Compound; Symmetry; Case; Functional; Remark; Result; experimental value
Hf3ZrCN (010); #38; 11.3 Å thin film; DFT (PBEsol); -; "mean distance to the nearest neighbour 2.215 Å; distance between the film's outermost nuclei 10.36 Å; shortest distance between two atoms 2.173 Å"; -
fcc Ti; -; -; DFT (PBEsol); -; "lattice constant a 4.056 Å; density 4.763 g/cm³; mean distance to the nearest neighbour 2.868 Å; shortest distance between two atoms 2.868 Å"; "Ti (P63/mmc): density = 4.5 g/cm³ (298 K); Ti (fcc, Fm-3m): a = 4.02 Å (film, nanostructure, nanocrystalline, initial growth stage, ion-beam sputtered)"
Ta2W4CN5; #8; substitutional O impurity at the N site (site 2 of 5), dopant: O, 20%; DFT (r2SCAN); doubtful: the result may have an error that comes from the set-up or the analysis; mean distance from the doped site to its 6 nearest neighbours 2.259 Å; -
H2MgO2; -; atomically thin sheet; DFT (r2SCAN); -; electron affinity 0.69 eV; -
WMoS3Se; #6; atomically thin sheet, number of layers: 1; DFT (LDA); -; hole mass (harmonic mean over directions) 0.528 m_e; -
Al5GaAs4Sb2; #8; -; DFT (r2SCAN); doubtful; hole mass (harmonic mean over directions) 0.224 m_e; -
BN; #225; -; DFT (LDA); -; volume 5.2 Å³/atom; BN (F-43m): volume = 5.91 Å³/atom (diffraction)
InGa3As2Sb2; #156; neutral As monovacancy (next to 4 Ga), 32-atom supercell at +1.6% (0001) epitaxial strain; DFT (LDA); doubtful; "net spin moment of the cell 0.000 μB; largest spin moment on one atom 0.000 μB"; -
layered hexagonal AlN; -; substitutional Ge impurity at the Al site, substitution level 1/16; PET-OMat-S+D3(BJ) (machine-learned potential); -; substitution energy 4.33 eV; -
Ga2Te2ClI; #10; atomically thin sheet, number of layers: 4; PBE+D3(BJ); -; cleavage energy 0.24 J/m2; -
WGeSi; #107; substitutional Al impurity at the Ge site, dopant: Al, 11.1%; DFT (PBEsol); -; "lattice constant a 3.249 Å; lattice constant c 8.024 Å; mean distance from the doped site to its 10 nearest neighbours 2.665 Å; change in volume per atom -0.028 %"; -
MgSiP2O8; #38; neutral O self-interstitial, 24 atoms/cell; WC; -; "computed widest gap near the Fermi level 2.655 eV; computed gap between filled and empty levels 1.205 eV"; -
MgCu2GeTe4; #82; -; DFT (PBEsol); -; "lattice constant a 6.054 Å; lattice constant c 12.15 Å"; -
SiC; #36; substitutional B impurity at the C site (site 1 of 2), 1-in-16 doping, with +2% equibiaxial strain parallel to (11-20); PET-OMAD-S+D3(BJ) (machine-learned potential); -; substitution energy 1.80 eV; -
ordered MoS0.25Se1.75; #156; neutral Mo monovacancy (site 2 of 4), 36 atoms/cell; r2SCAN+rVV10; doubtful: the moment doesn't fit the electron count, so bands are partly filled on this k-mesh; "net spin moment of the cell 0.625 μB; largest spin moment on one atom 0.078 μB"; -
Na2AgCuI4; #111; -; B3LYP; -; computed band gap 3.48 eV; -
hessite (Ag2Te); -; -; MACE-MPA-0 (machine-learned potential); -; volume 23.5 Å³/atom; volume = 22.58 Å³/atom (295 K, diffraction)
ordered LaMg0.75Zn0.25; #229; -; PET-MAD-S 1.6 (machine-learned potential); -; "shear modulus (Hill average) 15.28 GPa; Young's modulus (Hill average) 39.90 GPa; highest zone-centre vibration of the computed cell 206.1 cm⁻¹; energy of mixing from LaZn and LaMg in the Pm-3m structure 26.02 meV/atom; Poisson's ratio (Hill average) 0.306; longitudinal speed of sound in a polycrystal 3.392 km/s"; -
HfZrTi2Si4Ge4; #3; -; DFT (r2SCAN); -; "density of states within about 0.4 eV of the Fermi level 0.327 states/eV per atom; energy of mixing from ZrTiSi2Ge2 and HfTiSi2Ge2 in the P2 structure -1.283 meV/atom"; -
CdTiCl6; -; atomically thin sheet; DFT (PBEsol); -; "lattice constant a 6.431 Å; mean distance to the nearest neighbour 2.376 Å; height between the outermost atoms 2.769 Å; mean distance from Cl to its 2 nearest neighbours 2.477 Å"; -
MgSiO3; #12; -; rigid-ion Morse (force field); -; "shear modulus (Hill average) 81.19 GPa; Young's modulus (Hill average) 205.2 GPa; Poisson's ratio (Hill average) 0.264; longitudinal speed of sound in a polycrystal 8.777 km/s; transverse speed of sound in a polycrystal 4.972 km/s; elastic Debye temperature 760.2 K"; "MgSiO3 (bridgmanite, Pnma): transverse speed of sound = 6.69 km/s; MgSiO3 (enstatite, Pbca): Debye temperature = 731 K (from elastic constants, from room-temperature mean sound velocity); MgSiO3 (orthorhombic): Poisson's ratio = 0.216 (single crystal, 298 K, Hill average from single-crystal elastic constants, Brillouin scattering); MgSiO3 (perovskite): shear modulus = 175 GPa (aggregate average, Brillouin spectroscopy); MgSiO3 (perovskite, Pnma): longitudinal speed of sound = 10.88 km/s (298 K); MgSiO3 (phase not stated): Young's modulus = 90 GPa (ceramic)"
GeSi3C3Sn; #8; -; DFT (PBEsol); -; density of states within about 0.4 eV of the Fermi level 0.098 states/eV per atom; -
ordered Sn0.5Ge0.5Se2; #10; atomically thin sheet, number of layers: 2; r2SCAN+D3(BJ); -; computed band gap 0.23 eV; -
BiInSe3; #11; atomically thin sheet, number of layers: 2; PBE0@PBE; -; electron affinity 4.68 eV; -
Mo; -; thin (001)-oriented layer, film thickness ~8 Å; DFT (r2SCAN); -; density of states within about 0.2 eV of the Fermi level 1.366 states/eV per atom; -
HfVN2 (11-20); #187; 8.9 Å thin film; DFT (PBE); -; density of states within about 0.2 eV of the Fermi level 0.572 states/eV per atom; -
Cd2Hg2Se3Te; #6; neutral Te monovacancy, 32-atom supercell, referenced to the pure elements; DFT (PBEsol); -; formation energy 1.25 eV; -
Ta2W2Se7Te; #156; substitutional I impurity at the Se site (site 5 of 7), substitution level 1/21; PBE+D3(BJ); -; "lattice constant a 3.388 Å; lattice constant c 25.54 Å; mean distance from the doped site to its 3 nearest neighbours 2.769 Å; change in volume per atom 0.286 %"; -
CuAu-ordered AlGaAs2; P-4m2; -; DFT (PBEsol); -; volume 23.0 Å³/atom; -
C14 TaCo2 (10-10); -; 8.1 Å thin film; DFT (PBEsol); -; work function 4.39 eV; -
CdMg2ZnS3Se; Cm; -; PET-OMAD-S (machine-learned potential); -; volume 23.0 Å³/atom; -
rock-salt MgO (110); -; 8.9 Å thin film; PBE0@PBE; -; ionization energy 6.38 eV; MgO (Fm-3m): ionisation energy = 9.1 eV (UPS)